Simulation summary

With DFT-LDA, we obtain for a (100)-oriented PdNiB surface (space group Pmn21) (d_slab = 6.1 Å) a work function Φ of 5.23 eV.
Calculations on the (110) surface of Ta (space group Im-3m) (16.3 Å film) with GGA-PBE yield a work function Φ of 4.28 eV. In experiments on it, the work function is 4.8 eV (bcc, (110) face).
With GGA-PBE, we obtain for a (110)-oriented C49 ZrSi2 surface (d_slab = 14.3 Å) a work function Φ of 3.10 eV. Experimentally, ZrSi2 (Cmcm) has a work function of 3.8 eV (298 K).
With r²SCAN, we obtain for the (100) surface of Ca2Au2Pb (space group P4/mbm) (11.9 Å film) a work function Φ of 2.86 eV.